DFT results

Q: What does GGA-PBE give for CdGeAs4P2 [P-6m2] (at 12 GPa)?
A: The volume is 17 Å³/atom.

Task: estimate the r²SCAN result for LiSrMn2F11 [I4/mcm].
Answer: largest spin moment on one atom 2.790 μB

Task: estimate the GGA-PBE result for hexagonal boron nitride (uniaxially strained by -3% along [11-20], zero transverse strain).
Answer: computed smallest direct gap 3.671 eV
In experiments on BN (hexagonal (layered), P63/mmc), the smallest direct gap is 6.42 eV (film, 300 K, photocurrent excitation spectroscopy).

Q: What does GGA-PBE give for lanthanum copper oxyselenide (LaCuOSe) [P4/nmm] ((001) in-plane biaxial strain of +2%, no out-of-plane cell relaxation)?
A: The mean distance to the nearest neighbour is 2.478 Å, the shortest distance from Se to its first shell of neighbours is 2.551 Å and the longest distance from Se to its first shell of neighbours is 2.551 Å.

Task: estimate the PET-MAD-S 1.6 (machine-learned potential) result for GeSi2N4 [Pm].
Answer: volume 11 Å³/atom

Task: estimate the AM05 result for TaAg [P4/nmm].
Answer: density of states within about 0.2 eV of the Fermi level 0.837 states/eV per atom and mean Fermi velocity 3.992 10⁵ m/s

Task: estimate the rigid-ion Morse (force field) result for SiO2 [P3121].
Answer: lowest optical phonon at the zone centre (negative if imaginary) 166.2 cm⁻¹

Task: estimate the DFT-LDA result for CaGa2 [I41/amd] (remark: doubtful: it includes the strain energy of another functional's geometry).
Answer: energy relative to the R-3m structure -151.4 meV/atom

Task: estimate the GGA-PBEsol result for CsTlGe2Cl6 [P4/mmm].
Answer: formation energy -1.2 eV/atom

Q: What does MACE-MPA-0 (machine-learned potential) give for hexagonal zirconium monophosphide [P63/mmc]?
A: The formation energy is -1.4 eV/atom.

Q: What does PET-OMAD-S (machine-learned potential) give for WReO6 [P4/mbm]?
A: The elastic constant C44 is 64.40 GPa.

Q: What does rSCAN give for FePt2Ni [P4/mmm]?
A: The density of states within about 0.2 eV of the Fermi level is 0.552 states/eV per atom, the mean Fermi velocity is 4.621 10⁵ m/s, the spin polarisation near the Fermi level is -54.08 % and the largest spin moment on one atom is 3.357 μB.

Task: estimate the DFT-LDA result for TiTaO4 [P-421m] (-2.25% biaxial strain in the (001) plane).
Answer: magnetic moment 0.2 μB/atom

Q: What does GGA-PBE give for an isolated sheet of TiSnSe4?
A: The lattice constant a is 3.649 Å, the lattice constant b is 6.622 Å, the mean distance to the nearest neighbour is 2.615 Å, the height between the outermost atoms is 3.156 Å, the shortest distance from Ti to its first shell of neighbours is 2.594 Å and the longest distance from Ti to its first shell of neighbours is 2.596 Å.

Task: estimate the GGA-PBEsol result for Ru2AlO4 [Fd-3m].
Answer: magnetic moment 0.1 μB/atom

Task: estimate the PET-OMAD-S (machine-learned potential) result for TlAsI4 [Cmmm].
Answer: formation energy -0.4 eV/atom